Calculated properties

CoPt (space group Pm-3m, no. 221) | DFT-PBE (remark: doubtful; without LO-TO splitting) | highest phonon wavenumber at q = 0 (without LO–TO splitting) 195 cm-1
ordered AgCl0.8Br0.2 (space group I4/mmm, no. 139) | DFT-r2SCAN | effective mass of electrons 0.27 m_0
rhombohedral In2O3 | DFT-PBE | relative energy vs. the Ia-3 polymorph 29.40 meV atom⁻¹
Cs4BiTaF12 (space group P-3m1, no. 164) | PET-MAD-S 1.6+D3(BJ) (machine-learned potential) | enthalpy of formation -3.17 eV per atom
Ge3N4 (space group P31c, no. 159) | DFT-PBE | V/N 12.8 Å³/atom
TiWGe (space group P-62m, no. 189), +1% biaxial strain in the (11-20) plane | MS2 | computed band gap 0.00 eV
NaS (space group Pm-3m), at 6 GPa | SCAN (remark: doubtful: it includes the strain energy of another functional's geometry) | ΔH relative to P63/mmc 327.7 meV atom⁻¹
TiVC2 (space group R-3m, no. 166) | vdW-DF | density of states N(E) averaged over approximately EF ± 0.2 eV 0.426 states/eV per atom | mean magnitude of the group velocity on the Fermi surface 4.018 10⁵ m/s
trirutile-type MgTa2O6, at 8 GPa | DFT-PBEsol | volumetric change -3.807 %
SnZrO3 (space group Pm-3m, no. 221) | DFT-PBEsol | computed lowest direct bandgap 1.684 eV
orthorhombic SrSnO3 (space group Pnma), +2% uniaxial strain along [010] | revPBE+D3(BJ) | computed band gap 1.67 eV [expt.: SrSnO3 (Pnma): optical gap = 3.88 eV (298 K, direct allowed transition, undoped, UV-visible absorption)]
TaVS5 (space group I4mm, no. 107), at 1 GPa | DFT-PBEsol | volumetric change -1.792 %
H2CdO2 (space group P-3m1) | HSE06@PBE | computed lowest direct bandgap 3.647 eV
AuSn3 (space group P4/mmm, no. 123) | PET-OMat-S (machine-learned potential) | enthalpy of formation 0.05 eV per atom
CoAg (space group P-6m2, no. 187) | DFT-PBEsol | net magnetic moment μ 0.89 μB/atom
Ge2Si (space group P3m1, no. 156), +1% uniaxial strain along [11-20] | PET-OMAD-S (machine-learned potential) | V/N 21.8 Å³/atom
GeHfO4 (space group P-3m1, no. 164), P3m1 order with 38% unlike pairs | DFT-PBE (remark: doubtful: it includes the strain energy of another functional's geometry) | enthalpy of formation -2.21 eV per atom
MoZr2N3 (space group P-3m1, no. 164), on the lattice of HfZr2N3 | LDA (VWN) | density of states N(E) averaged over approximately EF ± 0.2 eV 0.516 states/eV per atom
Fe6Co6PtNi (space group P4mm, no. 99), +1.5% uniaxial strain along [100] | MACE-MPA-0 (machine-learned potential) | energy difference ΔE with respect to the unstrained lattice 1.016 meV atom⁻¹ | uniaxial stress σ (positive in tension) 1.773 GPa
ordered Cd0.5Hg0.5Cl0.75I1.25 (space group Pmm2, no. 25), +3% biaxial strain in the (001) plane | PET-OMAD-S+D3(BJ) (machine-learned potential) (remark: doubtful: it relaxed to a cell whose proportions differ from the given one's by over 8%) | V/N 31.9 Å³/atom
ordered Ta0.5Nb0.5SbO5 (space group Pm, no. 6), -0.75% biaxial strain in the (100) plane | DFT-PBEsol | V/N 13.6 Å³/atom
zinc-blende GaN (space group F-43m), +2.4% uniaxial strain along [001] | DFT-HSE06 | computed lowest direct bandgap 2.676 eV [expt.: unstrained GaN (cubic, F-43m): band gap = 3.3 eV]
Sc6FeSb2 (space group P-62m, no. 189), -3% biaxial strain in the (0001) plane | DFT-PBEsol | lattice parameter a 7.334 Å | c-axis lattice parameter 3.955 Å | mass density 5.130 g/cm3 | average nearest-neighbor distance ⟨dNN⟩ 2.759 Å | d_min(Fe–first shell) 2.604 Å | longest Fe bond length in the first coordination shell 2.604 Å [expt.: unstrained Sc6FeSb2 (P-62m): a = 7.587, c = 3.937 Å (diffraction)]
Sc5AlN6 (space group C2/m, no. 12) | SevenNet-0 (machine-learned potential) | shear modulus (VRH average) 110.1 GPa | Hill Young's modulus EH 278.2 GPa